Computed values

At the LDA level, a (001) film of CoPt (about 9 Å thick ({311} on the underlying cubic axes), with Pd for the outermost Pt) shows a work function of 5.0 eV.
According to PBE, a (100)-oriented surface of B2CNi2Y (space group I4/mmm) (film 5.3 angstroms in thickness) has a work function of 4.1 eV.
According to r2SCAN, a (10-10)-oriented surface of AgAuPd2Sn2 (space group P-3m1) (film 8.0 angstroms in thickness) (remark: doubtful: the cells may differ in a second way, such as a distortion that only some of them made, so their differences needn't come from the stated change) has a work function of 4.5 eV.
At the PBEsol+D3(BJ) level, a (11-20)-oriented surface of BiSb (space group R3m) (film 4.5 angstroms in thickness) shows a work function of 4.2 eV.
At the r2SCAN level, a (10-11)-oriented surface of GeSb2Te4 (space group R-3m) (film 7.6 angstroms in thickness) shows a work function of 4.9 eV.
According to PBE, a slab model of the (0001) surface of Cu3Sn (≈8 Å thick, Sn → Rh substitution at the outermost Sn sites) has a work function of 4.9 eV.
According to PBEsol, a (11-20)-oriented surface of CMoW (space group P3m1) (film 4.5 angstroms in thickness) has a work function of 4.2 eV.
At the LDA level, a two-dimensional crystal of CTeW (space group Cmc21) (1 ML) shows a work function of 4.5 eV.
At the PBEsol level, a substitutional Si impurity at the Ga site (Si_Ga) (site 2 of 3) in a sheet of GaTe (dopant: Si, 16.7%) (remark: doubtful) shows a work function of 3.4 eV.
According to PBEsol, a (010)-oriented surface of ordered Ta0.5Nb0.5As0.5P0.5 (space group Imm2) (film 5.1 angstroms in thickness) has a work function of 4.5 eV.
According to PBEsol, a (0001)-oriented surface of hcp Pb (space group P63/mmc) (film 17.5 angstroms in thickness) has a work function of 3.9 eV. Experimentally, Pb (Fm-3m) has a work function of 3.94 eV (contact potential).
At the r2SCAN level, a (110)-oriented surface of AuCu I (film 10.3 angstroms in thickness) shows a work function of 4.8 eV.
According to RPBE, a (100)-oriented surface of CoFeNi (space group Imm2) (film 4.9 angstroms in thickness) has a work function of 3.8 eV.
At the r2SCAN level, a (100)-oriented surface of GeZn3 (space group I4/mmm) (film 6.0 angstroms in thickness) shows a work function of 4.6 eV.
According to PBEsol, the (10-10) surface of In3AsSb2 (space group P-3m1) (10.6 Å film) has a work function of 4.3 eV.
According to PBEsol, a (11-20)-oriented surface of WC-type NNb (film 7.3 angstroms in thickness) has a work function of 4.1 eV. As measured, NNb (phase not stated) has a work function of 3.92 eV.
At the rev-vdW-DF2 level, a two-dimensional crystal of MoReS4 (space group Cm) (2L) shows a work function of 4.6 eV.
At the PBE level, the (110) surface of fcc Ca (space group Fm-3m) (5.9 Å film) shows a work function of 2.8 eV. In experiments on Ca (Fm-3m), the work function is 2.8 eV (polycrystal).
At the r2SCAN level, a two-dimensional crystal of Ge2O3Se5Sn2 shows a work function of 5.4 eV.
According to PBEsol, a (100)-oriented surface of Al4CuRu (space group I422) (film 8.9 angstroms in thickness) has a work function of 4.3 eV.
According to AM05, a slab model of the (001) surface of AuNiSn (≈12 Å thick, Sn → In substitution at the outermost Sn sites) has a work function of 3.9 eV.
According to vdW-DF, a (010)-oriented surface of η-AuSn4 (space group Ccce) (film 11.8 angstroms in thickness) has a work function of 3.9 eV.
At the PBEsol level, a (001)-oriented surface of B20 CoSi (film 11.0 angstroms in thickness) shows a work function of 4.6 eV. Experiment gives CoSi (P213) a work function of 4.87 eV (polycrystal).
According to PBE, a (110)-oriented surface of B2 AlNi (film 10.2 angstroms in thickness) has a work function of 4.8 eV. Experiment gives it a work function of 4.8 eV (single crystal, (110) face).